At the PBE+D3 level, argutite (GeO2) (7.5 GPa) shows a cell volume per atom of 9.4 A^3/atom. When GeO2 (P42/mnm) at ambient pressure is measured, the volume is 9.23 Å³/atom (diffraction).
At the PBE level, In3PAsSb [Cm, No. 8] shows a cell volume per atom of 30.7 A^3/atom.
At the PBEsol level, Li3MoF6 [Fm-3m, No. 225] (15 GPa) shows a cell volume per atom of 10.4 A^3/atom.
At the PBEsol level, ordered TaAs0.5P0.5 [P-6m2, No. 187] (+1% [11-20] uniaxial strain) shows a cell volume per atom of 16.3 A^3/atom.
According to MACE-MPA-0 (machine-learned potential), CsCuBr3 [P63/mmc, No. 194] has a cell volume per atom of 32.9 A^3/atom. In the lab, CsCuBr3 (C2221) shows a volume of 30.98 Å³/atom (diffraction).
According to PBE, quartz (SiO2) [P3121, No. 152] has a cell volume per atom of 13.0 A^3/atom. Experiment gives SiO2 (P3121) a volume of 12.56 Å³/atom (diffraction).
At the PBEsol level, InGa5P6 [Cm, No. 8] shows a cell volume per atom of 20.9 A^3/atom.
At the PBE+D3(BJ) level, SbTaAs2Cl2 [P3m1, No. 156] shows a cell volume per atom of 22.6 A^3/atom.